Computed values

formula, symmetry, system, functional, remark, magnetic moment [Bohr magnetons per atom], expt.
CsCl-type CoTi, -, -, RPBE, -, 0.4, -
nickel oxide NiO, No. 225, under biaxial strain of +2.4% in the (001) plane, PBE+U, not the ground state; doubtful, 1.0, -
MnI2, C2/m, -, rVV10, -, 0.0, -
hafnium titanium vanadium nitride Hf₂TiVN₄, No. 65, under biaxial strain of +2% in the (001) plane, DFT-PBEsol, -, 0.1, -
titanium niobium oxide TiNbO₄, No. 115, -, DFT-r2SCAN, -, 0.2, -
Fe-Co-Pt compound Fe₂Co₃Pt, No. 65, under biaxial strain of +1.6% in the (100) plane, DFT-PBEsol, -, 1.8, -
Ni-Fe compound Ni₃Fe, No. 166, -3.6% uniaxial deformation along [0001], DFT-PBE, -, 1.1, "unstrained Ni3Fe (Cu3Au type, Pm-3m): saturation moment per atom 1.2 μB (ordered, approximate)"
As₂Cu₂O₇, No. 12, -, PBE+D3(BJ), not the ground state, 0.2, -
lithium niobium vanadium oxide Li₄Nb₃V₅O₁₆, No. 8, -, PBE+U, -, 0.1, -
Co-Ni-Pt-Cu compound Co₄NiPtCu₂, No. 10, -, DFT-PBEsol, -, 0.9, -
manganese telluride MnTe₂, No. 205, -, DFT-PBE, -, 1.0, -
iron cobalt oxide FeCo₂O₄, No. 74, -, DFT-r2SCAN, -, 0.3, "FeCo2O4 (spinel, Fd-3m): saturation moment per atom 0.143 μB"
Fe-Co-Ni compound Fe₅Co₄Ni, No. 65, under biaxial strain of +2.4% in the (001) plane, DFT-PBEsol, -, 2.1, "unstrained Fe5Co4Ni (alloy, Im-3m): saturation moment per atom 2.126 μB (300 K, VSM saturation at room temperature)"
NaGeVO4, Pnma, -, PBE+U, -, 0.0, -
Co-Ni-Cu compound CoNi₂Cu₂, No. 160, at a pressure of 5 GPa, DFT (LDA), -, 0.4, -
L10 NiFe, P4/mmm, -, DFT-PBE, -, 1.6, "NiFe (alloy, Fm-3m): saturation moment per atom 1.64 μB (magnetic induction)"
titanium vanadium phosphide TiVP, No. 62, -, DFT-PBE, -, 0.0, -
bcc Fe, No. 229, -, DFT-PBEsol, -, 2.1, saturation moment per atom 2.22 μB (ground state)
B1 FeO, -, initial structure: R3̄m, DFT-PBEsol, -, 2.0, -
ordered FeHg₀.₅Cd₀.₅, No. 225, -, revTPSS, not the ground state, 0.0, -
silver cobalt tantalum oxide Ag₂Co₃TaO₈, No. 12, -, DFT-r2SCAN, -, 0.2, -
barium lanthanum manganese oxide Ba₂La₂Mn₄O₁₁, No. 65, -, PBE+U, -, 0.8, -
Ge₄SiSn₂V, No. 6, constrained to the Sn₂PbSiGe₄ lattice, DFT-r2SCAN, -, 0.2, -
CrNbO₆SnSr, No. 216, -, DFT-PBE, not the ground state, 0.3, -